Benchmark for C5H8BrCuF2NO2 (P21/m)

Volume. Experiment gives 10.76 Å³/atom (89 K, diffraction). Calculations give 10.31 Å³/atom with r2SCAN+rVV10.